Calculated properties

According to r2SCAN+U, Rb3CrO(CO3)2 in Cmmm has a formation energy of -1.93 eV/atom.

At the hybrid DFT (HSE06) level, Cs2P4S11 in C2 shows a calculated band gap of 3.42 eV.

At the DFT (r2SCAN) level, melanothallite (Cu2OCl2) shows a spin polarisation of a current along its best direction of 0.0 %, a largest altermagnetic splitting of 0.00 eV, a mean altermagnetic splitting of 0.000 eV and a lead of the best altermagnetic order over the best other of -4.9 meV per magnetic atom.

At the r2SCAN+rVV10 level, HgCr2Se4 in Fd-3m shows a largest atomic moment of 2.93 μB, a magnetisation of 0.45 T and a lead of parallel spins over the best other order of 22 meV per magnetic atom. Experiment gives HgCr2Se4 (Fd-3m) an ordered moment of 3 μB (for Cr, 2 K, saturation magnetization per Cr ion) and a net moment of 0.857 μB/atom (give or take 0.1, at 2 K, by magnetometry, on a single crystal).

At the DFT (r2SCAN) level, Cu3AsS4 in Pmn2_1 shows a volume of 18.1 Å³/atom. In experiments on it, the volume is 18.37 Å³/atom (diffraction).

According to r2SCAN+rVV10, K2PtI4Br2 in I4/mmm has a net magnetic moment of 0.00 μB/atom.

According to DFT (r2SCAN), ZnMn2O3 in P-4m2 has a largest atomic moment of 3.87 μB, a magnetisation of 0.00 T and a lead of parallel spins over the best other order of -251 meV per magnetic atom.

At the DFT-PBE level, huntite-type YCr3(BO3)4 shows a density of 4.03 g/cm³, an energy above competing phases of 14 meV/atom and a cohesive energy of 6.35 eV/atom.

According to DFT (r2SCAN), EuHfO3 in Imma (remark: the magnetic order is undecided) has a largest atomic moment of 6.72 μB, a magnetisation of 1.20 T and a lead of parallel spins over the best other order of 1 meV per magnetic atom.

At the r2SCAN+rVV10 level, rucklidgeite (PbBi2Te4) shows a volume of 34.6 Å³/atom.

At the hybrid DFT (HSE06) level, CsNaCd2I6 in C2 shows a calculated least direct gap of 3.76 eV and a density of 3.61 g/cm³.

At the r2SCAN+rVV10 level, RbCrTe2 in P-3m1 (remark: the magnetic order is undecided) shows a largest atomic moment of 3.24 μB, a magnetisation of 0.00 T and a lead of parallel spins over the best other order of -1 meV per magnetic atom.

According to DFT (r2SCAN), Rb2TeO4 in I4/mmm has a calculated band gap of 1.83 eV.

At the DFT (r2SCAN) level, TlYI4 in C2/c shows a volume of 46.6 Å³/atom.

At the r2SCAN+rVV10 level, RbCdCl3 in P4/mmm shows an energy above competing phases of 52 meV/atom.

At the DFT (r2SCAN) level, Rb2Pt3S4 in Fddd shows a net magnetic moment of 0.00 μB/atom.

According to DFT-PBE, EuPt2In in P63/mmc has a net magnetic moment of 0.00 μB/atom.

At the DFT (r2SCAN) level, MgPtSi in Imm2 shows a density of 8.40 g/cm³, a cohesive energy of 4.73 eV/atom and a states at Fermi level of 0.271 per eV per atom.

At the r2SCAN+rVV10 level, Ag2MgSiSe4 in I-42m shows a volume of 24.8 Å³/atom.

According to DFT-PBE, Ca2CrF6 in Imma has a calculated least direct gap of 1.33 eV.

According to r2SCAN+U, K2MoF6 in C2/m has a volume of 18.8 Å³/atom.

At the DFT-PBE level, GdIrSi in Pnma shows a volume of 18.4 Å³/atom.

According to DFT-PBE, Co2Zn in Fd-3m has a largest atomic moment of 1.64 μB, a magnetisation of 0.97 T, a size of the spin polarisation at Fermi level of 60 % and a lead of parallel spins over the best other order of 68.9 meV per magnetic atom.

At the DFT (r2SCAN) level, CaLaAl2 in P2_1/m shows a formation energy of -0.37 eV/atom.

At the an optimally tuned hybrid (PBE-based) level, perovskite KMgF3 in Pm-3m shows a calculated excess of the least direct gap over the band gap, by the optimally tuned hybrid of 0.29 eV, a tuned share of exact exchange at short range of 46.5 % and a spread of the Wannier function that it's tuned on of 0.67 Å².

According to hybrid DFT (HSE06), Cs2AgCl4 in P4/mmm has a calculated band gap of 1.73 eV.

According to r2SCAN+U, KCoF3 in Pm-3m has a volume of 13.4 Å³/atom.

According to hybrid DFT (HSE06), Cu3TeS3I in R3m has a calculated band gap of 1.67 eV.

According to DFT (r2SCAN), LaRuB4 in Cmmm has a volume of 11.2 Å³/atom.

According to DFT (r2SCAN), TaIr7 in P4/mmm has a formation energy of -0.30 eV/atom.

According to DFT (r2SCAN), PuTc2O7 in Cmc21 has a volume of 12.7 Å³/atom.

At the DFT (r2SCAN) level, Ca2Y3Si3 in P6_3/mcm shows a volume of 25.5 Å³/atom.